Relaxed structures from a DFT study of vanadium (V, which isn't a vacancy) on Dy's site in Dy2O3 (Ia-3)

They can include metastable forms and reference structures, such as a clean host or a free molecule. Learned potentials proposed many of the starting structures, and made any amorphous part.

A periodic cell (Dy63O96V, charge +1, atomic moments summing to 0.9 μB), relaxed in r2SCAN:
160
Lattice="-10.5989 -10.5989 0 -10.5989 0 -10.5989 0 -10.5989 -10.5989" pbc="T T T"
Dy -21.156 -21.16 -21.178
O -12.022 -11.962 -20.147
O -14.847 -14.407 -19.823
O -17.28 -17.008 -19.697
Dy -13.586 -15.9 -18.548
Dy -12.886 -10.598 -18.548
Dy -15.893 -13.249 -18.204
Dy -10.561 -7.961 -18.22
O -9.049 -9.668 -17.535
O -17.267 -14.861 -17.4
O -14.51 -11.644 -17.396
O -16.941 -19.756 -17.281
O -14.869 -17.414 -17.268
O -11.632 -12.105 -17.271
O -19.692 -17.302 -16.957
O -14.398 -14.534 -16.938
O -12.022 -9.236 -16.949
Dy -15.902 -21.177 -15.915
Dy -13.247 -18.212 -15.898
Dy -15.897 -15.895 -15.891
Dy -18.549 -13.592 -15.902
Dy -13.242 -12.911 -15.898
Dy -15.892 -10.6 -15.902
Dy -10.557 -10.637 -15.918
Dy -7.915 -8.316 -15.922
Dy -10.595 -5.307 -15.901
O -14.425 -19.844 -14.881
O -17.394 -17.283 -14.861
O -14.389 -9.226 -14.856
O -12.088 -14.527 -14.847
O -9.073 -11.973 -14.844
O -9.545 -9.106 -14.573
O -11.644 -17.402 -14.522
O -16.945 -14.403 -14.526
O -14.838 -12.094 -14.519
O -11.646 -6.796 -14.533
O -14.526 -16.955 -14.4
O -19.826 -14.856 -14.404
O -9.216 -14.847 -14.418
O -11.944 -11.629 -14.419
O -6.667 -9.565 -14.411
Dy -15.9 -18.551 -13.587
Dy -10.594 -13.246 -13.586
Dy -18.206 -15.898 -13.249
Dy -12.911 -15.898 -13.249
Dy -13.586 -10.591 -13.248
Dy -8.284 -10.594 -13.239
Dy -2.988 -10.607 -13.249
Dy -12.906 -5.299 -13.249
Dy -10.594 -18.55 -12.912
Dy -5.298 -13.252 -12.9
Dy -15.899 -13.246 -12.91
Dy -10.597 -7.949 -12.919
O -11.945 -20.167 -12.078
O -9.217 -16.95 -12.079
O -14.526 -14.842 -12.098
O -17.266 -11.632 -12.087
O -6.666 -11.642 -12.092
O -11.974 -9.548 -12.096
O -9.227 -6.341 -12.094
O -11.644 -14.394 -11.975
O -9.552 -12.089 -11.97
O -14.87 -9.101 -11.966
O -4.239 -9.104 -11.978
O -6.346 -6.795 -11.971
O -11.646 -3.802 -11.964
O -20.143 -12.091 -11.925
O -12.088 -17.27 -11.65
O -9.105 -9.219 -11.653
O -17.394 -14.513 -11.636
O -6.793 -14.534 -11.642
O -14.425 -11.952 -11.616
O -3.791 -11.971 -11.641
O -12.09 -6.671 -11.642
Dy -7.984 -18.212 -10.586
Dy -15.897 -15.901 -10.606
Dy -10.606 -15.885 -10.598
Dy -13.247 -13.584 -10.6
Dy -18.514 -12.882 -10.574
Dy -7.945 -12.903 -10.595
Dy -15.902 -10.619 -10.583
Dy -10.601 -10.592 -10.595
Dy -5.293 -10.598 -10.596
Dy -13.258 -8.284 -10.597
Dy -2.643 -8.287 -10.599
Dy -7.95 -7.606 -10.596
Dy -15.896 -5.314 -10.59
Dy -10.595 -5.292 -10.597
Dy -13.235 -2.984 -10.588
O -9.099 -14.525 -9.553
O -12.101 -11.964 -9.555
O -6.789 -9.224 -9.557
O -3.799 -6.663 -9.559
O -14.41 -6.679 -9.538
O -9.093 -3.895 -9.54
O -17.661 -9.405 -9.283
O -9.565 -17.383 -9.237
O -14.869 -14.383 -9.23
O -6.337 -12.094 -9.225
O -16.941 -12.041 -9.217
O -11.663 -9.103 -9.221
O -1.032 -9.093 -9.226
O -9.552 -6.785 -9.223
O -11.977 -14.841 -9.108
O -9.226 -11.641 -9.103
O -3.911 -9.554 -9.101
O -14.567 -9.548 -9.1
O -6.668 -6.336 -9.097
O -11.953 -4.236 -9.08
O -9.049 -0.931 -8.963
Dy -10.598 -13.243 -8.29
Dy -5.294 -7.949 -8.294
Dy -10.561 -2.637 -8.277
Dy -15.915 -7.972 -8.24
Dy -8.288 -15.899 -7.95
V -18.257 -10.598 -7.949
Dy -12.922 -10.598 -7.949
Dy -7.602 -10.599 -7.949
Dy -8.288 -5.299 -7.948
Dy -2.987 -5.298 -7.949
Dy -5.316 -2.627 -7.659
Dy -10.598 -7.954 -7.609
O -14.567 -11.65 -6.798
O -9.226 -9.557 -6.796
O -11.977 -6.356 -6.791
O -1.355 -6.363 -6.819
O -6.681 -4.189 -6.8
O -9.552 -14.412 -6.676
O -11.663 -12.095 -6.678
O -6.337 -9.103 -6.674
O -4.249 -6.791 -6.674
O -9.565 -3.815 -6.662
O -7.062 -1.193 -6.616
O -3.81 -3.92 -6.362
O -6.789 -11.973 -6.342
O -12.101 -9.234 -6.343
O -9.099 -6.672 -6.345
Dy -13.258 -12.913 -5.302
Dy -10.601 -10.605 -5.304
Dy -7.945 -8.294 -5.303
Dy -2.636 -7.614 -5.31
Dy -10.605 -5.313 -5.3
Dy -5.297 -5.285 -5.309
Dy -7.984 -2.986 -5.313
O -6.792 -6.663 -4.256
O -1.491 -3.927 -4.258
O -9.105 -11.978 -4.246
O -9.553 -9.108 -3.929
O -6.355 -3.777 -3.944
O -4.271 -1.498 -3.933
O -11.973 -11.649 -3.802
O -6.666 -9.556 -3.807
O -3.924 -6.337 -3.818
Dy -10.597 -13.248 -2.98
Dy -5.298 -7.946 -2.999
Dy -8.284 -10.604 -2.659
Dy -7.604 -5.299 -2.65
O -3.924 -4.262 -1.482
O -6.355 -6.822 -1.356
O -9.073 -9.224 -1.055

A periodic cell (Dy63O96V, charge +2), relaxed in r2SCAN:
160
Lattice="-10.5989 -10.5989 0 -10.5989 0 -10.5989 0 -10.5989 -10.5989" pbc="T T T"
O -12.006 -11.974 -20.142
O -14.85 -14.411 -19.823
O -17.284 -17.043 -19.699
Dy -13.59 -15.904 -18.544
Dy -12.882 -10.601 -18.549
Dy -15.893 -13.248 -18.207
Dy -10.602 -7.913 -18.236
O -8.98 -9.718 -17.621
O -17.264 -14.869 -17.403
O -14.504 -11.644 -17.397
O -14.839 -17.389 -17.27
O -11.624 -12.102 -17.268
O -16.857 -19.607 -17.153
O -19.707 -17.332 -16.968
O -11.993 -9.232 -16.958
O -14.398 -14.528 -16.936
Dy -15.88 -21.128 -15.901
Dy -13.241 -18.21 -15.898
Dy -15.889 -15.893 -15.893
Dy -18.549 -13.595 -15.902
Dy -13.247 -12.916 -15.9
Dy -10.599 -10.649 -15.866
Dy -7.881 -8.27 -15.881
Dy -10.598 -5.304 -15.896
O -14.411 -19.839 -14.868
O -9.066 -11.97 -14.86
O -14.383 -9.228 -14.858
O -17.394 -17.271 -14.843
O -12.083 -14.526 -14.847
O -9.545 -9.112 -14.588
O -11.64 -17.403 -14.52
O -16.945 -14.405 -14.529
O -14.829 -12.097 -14.519
O -11.649 -6.8 -14.539
O -14.523 -16.952 -14.398
O -19.83 -14.861 -14.406
O -9.206 -14.843 -14.42
O -11.94 -11.627 -14.412
O -6.662 -9.561 -14.378
Dy -15.888 -18.546 -13.572
Dy -10.592 -13.256 -13.577
Dy -2.995 -10.615 -13.25
Dy -12.911 -5.303 -13.252
Dy -18.214 -15.9 -13.25
Dy -12.907 -15.899 -13.249
Dy -13.593 -10.587 -13.246
Dy -8.28 -10.596 -13.23
Dy -10.593 -18.541 -12.919
Dy -15.89 -13.255 -12.925
Dy -5.3 -13.251 -12.897
Dy -10.602 -7.954 -12.923
O -11.944 -20.166 -12.087
O -9.207 -16.957 -12.073
O -14.523 -14.844 -12.099
O -17.262 -11.644 -12.102
O -6.665 -11.646 -12.085
O -11.979 -9.552 -12.099
O -9.232 -6.345 -12.097
O -11.642 -14.394 -11.975
O -9.552 -12.093 -11.971
O -14.886 -9.119 -11.961
O -4.232 -9.102 -11.971
O -6.345 -6.792 -11.967
O -11.649 -3.807 -11.967
O -20.147 -12.096 -11.918
O -9.109 -9.22 -11.656
O -12.084 -17.271 -11.65
O -17.393 -14.524 -11.648
O -6.791 -14.54 -11.638
O -14.426 -11.957 -11.612
O -3.788 -11.974 -11.635
O -12.093 -6.678 -11.647
Dy -10.615 -21.158 -10.641
Dy -8.001 -18.196 -10.6
Dy -15.892 -15.907 -10.606
Dy -10.607 -15.877 -10.599
Dy -13.241 -13.586 -10.598
Dy -18.502 -12.935 -10.625
Dy -7.945 -12.907 -10.591
Dy -15.884 -10.658 -10.593
Dy -10.603 -10.596 -10.595
Dy -5.293 -10.599 -10.589
Dy -13.265 -8.287 -10.598
Dy -2.65 -8.28 -10.595
Dy -7.95 -7.607 -10.597
Dy -15.893 -5.32 -10.588
Dy -10.6 -5.306 -10.608
Dy -13.245 -2.994 -10.598
O -12.104 -11.965 -9.553
O -6.789 -9.223 -9.555
O -3.799 -6.662 -9.56
O -9.095 -14.531 -9.547
O -14.405 -6.681 -9.535
O -9.112 -3.88 -9.535
O -16.981 -12.087 -9.254
O -9.572 -17.378 -9.243
O -14.868 -14.378 -9.234
O -6.338 -12.093 -9.223
O -17.694 -9.482 -9.164
O -11.672 -9.104 -9.223
O -1.023 -9.104 -9.234
O -9.549 -6.781 -9.225
O -11.977 -14.843 -9.11
O -9.229 -11.644 -9.102
O -14.586 -9.557 -9.101
O -3.905 -9.551 -9.097
O -6.664 -6.33 -9.094
O -11.962 -4.251 -9.082
O -9.034 -0.93 -8.917
Dy -10.6 -13.244 -8.285
Dy -5.295 -7.951 -8.289
Dy -10.614 -2.701 -8.265
Dy -15.893 -7.959 -8.207
V -18.396 -10.652 -7.99
Dy -8.285 -5.298 -7.951
Dy -2.995 -5.291 -7.951
Dy -8.284 -15.905 -7.949
Dy -12.926 -10.6 -7.949
Dy -7.604 -10.6 -7.948
Dy -5.308 -2.63 -7.679
Dy -10.599 -7.955 -7.612
O -14.586 -11.644 -6.797
O -9.228 -9.557 -6.793
O -11.966 -6.352 -6.788
O -1.362 -6.357 -6.83
O -6.687 -4.157 -6.799
O -9.55 -14.424 -6.676
O -11.67 -12.094 -6.675
O -6.337 -9.105 -6.671
O -4.25 -6.786 -6.675
O -9.57 -3.822 -6.656
O -7.088 -1.115 -6.707
O -3.818 -3.914 -6.368
O -6.788 -11.977 -6.341
O -12.104 -9.234 -6.345
O -9.091 -6.67 -6.35
Dy -13.267 -12.912 -5.301
Dy -10.605 -10.604 -5.301
Dy -5.292 -10.602 -5.308
Dy -7.946 -8.293 -5.304
Dy -2.643 -7.613 -5.307
Dy -10.603 -5.323 -5.296
Dy -5.296 -5.282 -5.31
Dy -8 -3.005 -5.297
O -6.79 -6.662 -4.257
O -1.494 -3.93 -4.263
O -9.107 -11.982 -4.244
O -9.55 -9.109 -3.922
O -6.359 -3.774 -3.944
O -4.276 -1.489 -3.93
O -11.976 -11.651 -3.798
O -6.664 -9.558 -3.809
O -3.926 -6.338 -3.824
Dy -10.604 -13.254 -2.985
Dy -5.3 -7.948 -3.001
Dy -8.281 -10.606 -2.668
Dy -7.592 -5.301 -2.649
O -3.928 -4.268 -1.482
O -6.36 -6.83 -1.355
O -9.067 -9.238 -1.032

A periodic cell (Dy63O96V, charge -1, atomic moments summing to 2.7 μB), relaxed in r2SCAN:
160
Lattice="-10.5989 -10.5989 0 -10.5989 0 -10.5989 0 -10.5989 -10.5989" pbc="T T T"
Dy -21.148 -21.179 -21.159
O -12.075 -11.963 -20.151
O -14.849 -14.397 -19.824
O -17.273 -16.927 -19.698
Dy -13.592 -15.904 -18.552
Dy -12.899 -10.599 -18.547
Dy -15.894 -13.248 -18.202
Dy -10.558 -7.976 -18.208
O -17.271 -14.846 -17.394
O -14.526 -11.64 -17.394
O -9.19 -9.568 -17.408
O -16.929 -19.741 -17.294
O -14.86 -17.396 -17.272
O -11.65 -12.102 -17.273
O -19.685 -17.268 -16.947
O -14.403 -14.527 -16.944
O -12.078 -9.235 -16.943
Dy -13.258 -18.208 -15.9
Dy -21.188 -15.906 -15.9
Dy -15.902 -15.904 -15.902
Dy -10.604 -15.899 -15.896
Dy -18.546 -13.59 -15.897
Dy -13.246 -12.902 -15.895
Dy -15.895 -10.596 -15.895
Dy -10.548 -10.616 -15.938
Dy -7.935 -8.335 -15.948
O -14.402 -19.825 -14.853
O -17.392 -17.276 -14.86
O -12.1 -14.526 -14.852
O -14.398 -9.228 -14.856
O -9.105 -11.984 -14.828
O -11.653 -17.395 -14.527
O -16.942 -14.4 -14.526
O -14.858 -12.092 -14.525
O -9.549 -9.113 -14.531
O -11.637 -6.797 -14.526
O -14.53 -16.942 -14.403
O -19.818 -14.852 -14.4
O -9.24 -14.861 -14.394
O -11.968 -11.645 -14.407
O -6.671 -9.562 -14.407
Dy -15.904 -18.555 -13.6
Dy -10.603 -13.246 -13.587
Dy -8.289 -10.6 -13.253
Dy -2.99 -10.596 -13.252
Dy -18.195 -15.898 -13.248
Dy -12.913 -15.897 -13.248
Dy -13.588 -10.602 -13.243
Dy -12.897 -5.299 -13.248
Dy -10.604 -18.548 -12.909
Dy -5.292 -13.251 -12.906
Dy -15.903 -13.241 -12.896
Dy -10.591 -7.955 -12.912
O -11.968 -20.151 -12.089
O -9.24 -16.933 -12.105
O -14.531 -14.854 -12.092
O -17.272 -11.637 -12.088
O -6.667 -11.644 -12.093
O -11.964 -9.555 -12.093
O -9.22 -6.345 -12.095
O -11.653 -14.401 -11.968
O -20.148 -12.085 -11.963
O -9.553 -12.096 -11.963
O -14.843 -9.094 -11.974
O -4.258 -9.105 -11.971
O -6.343 -6.798 -11.969
O -11.637 -3.801 -11.969
O -12.101 -17.268 -11.644
O -17.391 -14.521 -11.634
O -6.795 -14.523 -11.642
O -14.402 -11.972 -11.643
O -3.798 -11.969 -11.638
O -9.097 -9.226 -11.642
O -12.085 -6.669 -11.644
Dy -7.949 -18.214 -10.587
Dy -10.603 -15.898 -10.599
Dy -13.257 -13.586 -10.596
Dy -7.946 -12.903 -10.599
Dy -15.931 -10.581 -10.555
Dy -10.595 -10.597 -10.597
Dy -5.295 -10.601 -10.6
Dy -13.248 -8.289 -10.598
Dy -2.647 -8.295 -10.601
Dy -7.947 -7.606 -10.598
Dy -15.896 -5.303 -10.597
Dy -10.59 -5.291 -10.595
Dy -5.302 -5.294 -10.594
Dy -13.234 -2.985 -10.59
Dy -18.535 -12.865 -10.549
O -9.107 -14.518 -9.558
O -12.09 -11.97 -9.554
O -17.408 -9.206 -9.593
O -6.793 -9.228 -9.555
O -14.401 -6.67 -9.56
O -3.803 -6.671 -9.552
O -9.087 -3.929 -9.547
O -9.561 -17.38 -9.227
O -14.859 -14.4 -9.223
O -16.934 -12.059 -9.196
O -6.34 -12.095 -9.223
O -11.635 -9.101 -9.225
O -1.051 -9.096 -9.223
O -9.553 -6.798 -9.226
O -11.973 -14.846 -9.098
O -9.221 -11.64 -9.099
O -3.926 -9.556 -9.101
O -14.509 -9.549 -9.101
O -6.671 -6.35 -9.101
O -11.961 -4.25 -9.1
O -9.187 -1.027 -9.088
Dy -10.597 -13.245 -8.292
Dy -15.937 -7.991 -8.294
Dy -5.295 -7.948 -8.294
Dy -10.557 -2.622 -8.287
Dy -8.293 -15.894 -7.955
V -18.182 -10.627 -7.933
Dy -12.903 -10.598 -7.948
Dy -7.601 -10.598 -7.948
Dy -8.293 -5.304 -7.942
Dy -2.991 -5.295 -7.943
Dy -10.596 -7.951 -7.604
Dy -5.333 -2.612 -7.603
O -14.509 -11.651 -6.794
O -9.221 -9.557 -6.797
O -11.973 -6.351 -6.8
O -1.362 -6.348 -6.795
O -6.674 -4.267 -6.797
O -9.554 -14.399 -6.67
O -11.634 -12.095 -6.67
O -6.34 -9.101 -6.673
O -4.25 -6.8 -6.672
O -9.56 -3.819 -6.669
O -6.793 -11.968 -6.342
O -12.09 -9.227 -6.341
O -9.106 -6.679 -6.338
O -3.801 -3.928 -6.337
O -6.817 -1.385 -6.316
Dy -13.247 -12.909 -5.299
Dy -10.595 -10.599 -5.298
Dy -7.945 -8.293 -5.298
Dy -2.636 -7.613 -5.306
Dy -5.296 -5.295 -5.3
Dy -7.95 -2.982 -5.312
Dy -5.329 -0.016 -5.339
O -9.097 -11.97 -4.254
O -6.795 -6.673 -4.256
O -1.486 -3.929 -4.252
O -9.553 -9.099 -3.933
O -6.341 -3.806 -3.924
O -4.243 -1.506 -3.922
O -11.964 -11.641 -3.803
O -6.667 -9.552 -3.803
O -3.917 -6.344 -3.804
Dy -10.59 -13.243 -2.984
Dy -5.292 -7.946 -2.99
Dy -8.289 -10.597 -2.643
Dy -7.61 -5.298 -2.65
O -3.917 -4.253 -1.494
O -6.341 -6.788 -1.377
O -9.108 -9.213 -1.069

A periodic cell (Dy31O48V, charge +1, atomic moments summing to 1 μB), relaxed in r2SCAN with forces of up to 0.21 eV/Å left:
80
Lattice="0 0 -10.5989 0 10.5989 0 10.5989 0 0" pbc="T T T"
Dy 5.284 0.019 -10.573
Dy 0.011 0.053 -10.58
Dy 7.937 2.311 -10.584
Dy 2.617 2.97 -10.566
Dy 5.282 5.281 -10.587
Dy 10.59 5.308 -10.587
Dy 7.946 7.623 -10.576
Dy 2.682 8.321 -10.554
O 6.768 3.918 -9.535
O 1.489 6.725 -9.519
O 9.178 9.233 -9.533
O 3.634 1.249 -9.378
O 9.538 1.497 -9.21
O 1.028 3.817 -9.219
O 6.299 6.821 -9.218
O 6.651 1.044 -9.092
O 3.905 4.216 -9.085
O 9.214 6.361 -9.063
O 4.189 9.258 -9.104
O 1.577 9.731 -8.886
Dy 5.258 2.614 -8.266
Dy 0.004 7.94 -8.253
V 3.009 10.546 -7.963
Dy 2.294 5.291 -7.931
Dy 7.593 5.283 -7.933
Dy 8.283 10.587 -7.936
Dy 0.022 2.617 -7.606
Dy 5.268 7.952 -7.606
O 1.486 0.921 -6.898
O 4.155 1.291 -6.8
O 9.208 4.22 -6.794
O 3.907 6.362 -6.782
O 6.649 9.529 -6.786
O 6.289 3.748 -6.651
O 9.539 9.08 -6.663
O 1.021 6.77 -6.649
O 3.624 9.32 -6.505
O 9.142 1.343 -6.337
O 1.49 3.884 -6.345
O 6.769 6.653 -6.337
Dy 2.65 2.238 -5.345
Dy 7.944 2.961 -5.295
Dy 5.275 5.288 -5.282
Dy 10.586 5.27 -5.281
Dy 2.612 7.609 -5.3
Dy 7.942 8.268 -5.284
Dy 0.034 10.55 -5.319
Dy 5.274 10.565 -5.313
O 6.758 1.34 -4.278
O 3.78 3.896 -4.261
O 9.102 6.66 -4.232
O 1.498 9.205 -4.203
O 1.047 1.481 -3.966
O 9.533 3.784 -3.915
O 4.23 6.802 -3.921
O 6.32 9.088 -3.922
O 3.914 1.014 -3.831
O 6.656 4.236 -3.796
O 1.363 6.335 -3.798
O 9.229 9.545 -3.8
Dy 5.275 2.636 -2.998
Dy 10.589 7.936 -2.953
Dy 2.979 5.288 -2.64
Dy 8.271 5.29 -2.636
Dy 2.308 10.593 -2.634
Dy 7.597 10.588 -2.646
Dy -0.001 2.646 -2.314
Dy 5.288 7.94 -2.289
O 9.235 1.028 -1.47
O 1.368 4.247 -1.467
O 6.66 6.343 -1.47
O 3.926 9.56 -1.457
O 6.327 1.493 -1.363
O 4.233 3.777 -1.352
O 9.531 6.795 -1.346
O 1.05 9.097 -1.279
O 1.499 1.374 -1.054
O 9.105 3.922 -1.032
O 3.786 6.686 -1.01
O 6.771 9.24 -1.005

A periodic cell (Dy31O48V, charge +2), relaxed in HSE06 with forces of up to 0.12 eV/Å left:
80
Lattice="0 0 -10.5989 0 10.5989 0 10.5989 0 0" pbc="T T T"
Dy 7.93 2.322 -10.597
Dy 2.599 2.998 -10.593
Dy 5.309 5.271 -10.597
Dy 7.961 7.612 -10.597
Dy 5.313 10.542 -10.583
O 6.791 3.922 -9.542
O 1.499 6.722 -9.531
O 9.19 9.234 -9.545
O 4.285 9.063 -9.3
O 3.481 1.099 -9.156
O 9.549 1.503 -9.231
O 1.031 3.834 -9.241
O 6.344 6.799 -9.23
O 6.632 1.043 -9.094
O 3.917 4.169 -9.089
O 9.236 6.361 -9.082
O 1.603 9.704 -8.879
Dy 10.592 7.914 -8.262
Dy 5.296 2.629 -8.212
Dy 8.3 0 -7.951
Dy 2.319 5.3 -7.952
Dy 7.604 5.3 -7.952
V 2.78 0.002 -7.949
Dy 5.295 7.969 -7.691
Dy 10.59 2.687 -7.64
O 1.6 0.898 -7.021
O 9.235 4.239 -6.821
O 3.917 6.429 -6.814
O 6.631 9.556 -6.809
O 6.343 3.799 -6.673
O 1.031 6.765 -6.662
O 9.548 9.096 -6.672
O 3.484 9.499 -6.746
O 4.28 1.532 -6.606
O 9.189 1.365 -6.358
O 1.499 3.877 -6.373
O 6.793 6.677 -6.361
Dy 5.313 0.057 -5.32
Dy 2.711 2.331 -5.287
Dy 7.961 2.988 -5.306
Dy 5.309 5.329 -5.306
Dy 10.592 5.279 -5.294
Dy 2.599 7.602 -5.311
Dy 7.93 8.277 -5.305
Dy 10.586 10.549 -5.268
O 6.795 1.356 -4.294
O 3.806 3.939 -4.256
O 9.113 6.674 -4.253
O 1.529 9.227 -4.255
O 1.052 1.492 -3.99
O 4.236 6.834 -3.956
O 9.551 3.792 -3.932
O 6.336 9.109 -3.936
O 3.942 1.038 -3.794
O 6.672 4.257 -3.817
O 1.389 6.354 -3.826
O 9.249 9.567 -3.807
Dy 5.307 2.656 -2.986
Dy 0.003 7.943 -2.972
Dy 2.328 0.001 -2.652
Dy 7.595 0 -2.653
Dy 2.998 5.299 -2.652
Dy 8.284 5.3 -2.652
Dy 0.003 2.657 -2.332
Dy 5.307 7.942 -2.319
O 9.249 1.032 -1.497
O 1.388 4.246 -1.479
O 6.672 6.343 -1.487
O 3.943 9.561 -1.51
O 6.336 1.49 -1.369
O 9.552 6.807 -1.372
O 4.237 3.765 -1.349
O 1.052 9.106 -1.314
O 9.112 3.924 -1.051
O 1.529 1.373 -1.049
O 3.805 6.661 -1.048
O 6.795 9.244 -1.012
Dy 10.586 0.049 -0.036
Dy 10.592 5.319 -0.01
Dy 2.712 8.269 -0.016

A periodic cell (Dy31O48V, charge +1, net moment 1 μB), relaxed in HSE06 with forces of up to 0.11 eV/Å left:
80
Lattice="0 0 -10.5989 0 10.5989 0 10.5989 0 0" pbc="T T T"
Dy 0.042 0.047 -10.571
Dy 2.609 2.982 -10.577
Dy 7.96 7.623 -10.587
Dy 2.687 8.318 -10.573
Dy 5.29 10.583 -10.577
O 9.169 9.246 -9.553
O 6.79 3.926 -9.545
O 1.51 6.705 -9.543
O 3.52 1.179 -9.264
O 9.545 1.508 -9.219
O 1.031 3.821 -9.233
O 6.325 6.813 -9.232
O 4.246 9.173 -9.205
O 6.639 1.051 -9.099
O 3.92 4.195 -9.091
O 9.237 6.375 -9.083
O 1.562 9.679 -8.948
Dy 0.038 7.971 -8.282
Dy 5.282 2.623 -8.237
V 2.934 0.001 -7.951
Dy 2.31 5.299 -7.951
Dy 7.613 5.301 -7.951
Dy 8.291 10.597 -7.952
Dy 5.284 7.977 -7.666
Dy 0.039 2.628 -7.622
O 1.561 0.92 -6.954
O 9.236 4.224 -6.82
O 3.92 6.405 -6.813
O 6.638 9.549 -6.804
O 4.245 1.424 -6.699
O 6.326 3.785 -6.671
O 1.032 6.78 -6.67
O 9.546 9.092 -6.683
O 3.518 9.419 -6.64
O 9.168 1.353 -6.351
O 1.509 3.895 -6.359
O 6.789 6.673 -6.356
Dy 5.289 0.015 -5.324
Dy 2.687 2.282 -5.332
Dy 7.961 2.976 -5.314
Dy 5.298 5.318 -5.305
Dy 10.594 5.282 -5.304
Dy 2.61 7.617 -5.324
Dy 7.946 8.283 -5.306
Dy 0.041 10.554 -5.331
O 6.78 1.349 -4.295
O 3.8 3.925 -4.267
O 9.109 6.672 -4.253
O 1.525 9.22 -4.24
O 1.051 1.491 -3.985
O 4.239 6.832 -3.951
O 9.548 3.791 -3.934
O 6.335 9.099 -3.933
O 3.932 1.028 -3.815
O 6.67 4.252 -3.815
O 1.38 6.35 -3.824
O 9.25 9.568 -3.819
Dy 5.296 2.649 -3.001
Dy 0.005 7.952 -2.977
Dy 2.314 0 -2.653
Dy 7.607 0.001 -2.652
Dy 2.99 5.3 -2.652
Dy 8.286 5.299 -2.652
Dy 0.003 2.647 -2.327
Dy 5.294 7.95 -2.303
O 9.251 1.03 -1.484
O 1.38 4.248 -1.482
O 6.67 6.349 -1.49
O 3.932 9.572 -1.488
O 6.333 1.5 -1.371
O 4.238 3.766 -1.354
O 9.547 6.809 -1.37
O 1.05 9.109 -1.318
O 1.525 1.38 -1.065
O 9.109 3.928 -1.05
O 3.801 6.674 -1.036
O 6.781 9.25 -1.011
Dy 7.945 2.316 0
Dy 5.3 5.28 0
Dy 10.595 5.319 -0.001

A periodic cell (Dy31O48V, net moment 2 μB), relaxed in HSE06 with forces of up to 0.15 eV/Å left:
80
Lattice="0 0 -10.5989 0 10.5989 0 10.5989 0 0" pbc="T T T"
Dy 0.05 0.033 -10.563
Dy 5.261 0.019 -10.564
Dy 2.642 2.964 -10.574
Dy 5.294 5.295 -10.597
Dy 7.952 7.625 -10.592
Dy 2.672 8.33 -10.555
O 6.789 3.93 -9.555
O 9.148 9.243 -9.554
O 1.505 6.692 -9.549
O 3.663 1.278 -9.409
O 9.548 1.507 -9.224
O 1.04 3.811 -9.234
O 6.327 6.817 -9.23
O 4.234 9.183 -9.181
O 6.661 1.051 -9.1
O 3.922 4.235 -9.098
O 9.234 6.37 -9.087
O 1.493 9.641 -9.004
Dy 5.266 2.617 -8.273
Dy 0.043 7.979 -8.284
Dy 8.293 0.001 -7.951
Dy 2.31 5.3 -7.952
Dy 7.607 5.299 -7.952
V 2.972 10.597 -7.951
Dy 0.041 2.62 -7.619
Dy 5.264 7.981 -7.63
O 1.491 0.961 -6.898
O 9.233 4.23 -6.814
O 3.922 6.363 -6.804
O 6.661 9.547 -6.803
O 4.234 1.418 -6.722
O 6.326 3.784 -6.673
O 1.038 6.787 -6.668
O 9.547 9.091 -6.68
O 3.661 9.323 -6.495
O 1.506 3.907 -6.356
O 9.148 1.356 -6.348
O 6.79 6.67 -6.349
Dy 2.671 2.269 -5.347
Dy 7.951 2.974 -5.314
Dy 5.295 5.305 -5.305
Dy 10.598 5.287 -5.303
Dy 2.64 7.634 -5.33
Dy 7.944 8.285 -5.299
Dy 0.051 10.566 -5.341
Dy 5.262 10.583 -5.34
O 6.778 1.354 -4.283
O 3.796 3.919 -4.269
O 9.108 6.669 -4.254
O 1.51 9.217 -4.234
O 1.047 1.491 -3.97
O 9.546 3.794 -3.935
O 4.244 6.817 -3.942
O 6.334 9.097 -3.932
O 3.924 1.029 -3.821
O 6.669 4.248 -3.81
O 1.374 6.348 -3.815
O 9.242 9.564 -3.819
Dy 5.29 2.642 -3.005
Dy 0.001 7.955 -2.98
Dy 2.31 0.001 -2.652
Dy 2.988 5.298 -2.652
Dy 8.283 5.301 -2.652
Dy 7.603 10.598 -2.652
Dy 0.003 2.645 -2.323
Dy 5.292 7.956 -2.3
O 9.241 1.035 -1.486
O 1.374 4.252 -1.489
O 6.669 6.35 -1.493
O 3.924 9.569 -1.483
O 6.335 1.504 -1.373
O 4.245 3.783 -1.363
O 9.547 6.803 -1.369
O 1.048 9.107 -1.334
O 1.509 1.381 -1.069
O 9.106 3.929 -1.051
O 3.795 6.681 -1.037
O 6.777 9.245 -1.02
Dy 7.945 2.314 -0.003
Dy 10.597 5.311 0.001
